Computed values

crystal; symmetry; system; theory; remark; result; measured
rocksalt NaCl; -; -; PBE; -; low-frequency dielectric constant 6.5; static permittivity 5.85 (single crystal, static)
L10 CoPt; No. 123; P = 4.5 GPa; PBEsol; -; cell volume per atom 12.7 Å³ per atom; CoPt (P4/mmm) at ambient pressure: volume 13.34 Å³/atom (diffraction)
D022 TaAl3; -; uniaxially strained by -2% along [001]; PET-OMat-S (machine-learned potential); -; frequency of the lowest Γ-point optical mode (negative values denote imaginary frequencies) 173.5 cm-1; -
Pd2PtNiGe2; P-6m2; -; LDA; -; density of states N(E) averaged over approximately EF ± 0.2 eV 0.525 states/eV per atom; -
MgPbSSe; No. 160; -; SCAN; -; calculated smallest direct gap 1.549 eV; -
tetragonal Ruddlesden-Popper Sr3Hf2O7; I4/mmm; -; PBEsol; -; electron effective mass 0.49 m₀; -
Fe2PdNi; No. 123; +1.5% isotropic strain within the (001) plane; MACE-MPA-0 (machine-learned potential); -; cell volume per atom 12.9 Å³ per atom; -
TiSi2O6; C2; -; PBE; doubtful; electron effective mass 6.11 m₀; -
NaAuO2; No. 164; -; PBEsol; -; cell volume per atom 13.5 Å³ per atom; -
PdCoNi6; No. 123; -; PW91; -; magnetic moment 0.74 μ_B/atom; -
beta-SrSi2; -; -; CHGNet 0.3.0 (machine-learned potential); -; cell volume per atom 23.3 Å³ per atom; volume 22.63 Å³/atom (diffraction)
TiTaAl6; C2/m; -; PBEsol; -; density of states N(E) averaged over approximately EF ± 0.2 eV 0.318 states/eV per atom; -
HfO2; No. 14; in the unit cell of TiO2; optB88-vdW; doubtful; electron effective mass 0.88 m₀; -
Ga2B3P5; No. 44; uniaxially strained by +2.4% along [001]; r²SCAN; -; electron effective mass 0.33 m₀; -
WNb; Pm-3m; -; LDA; -; cell volume per atom 16.2 Å³ per atom; -
HfWVC3; P3m1; -; PBE; -; cell volume per atom 10.6 Å³ per atom; -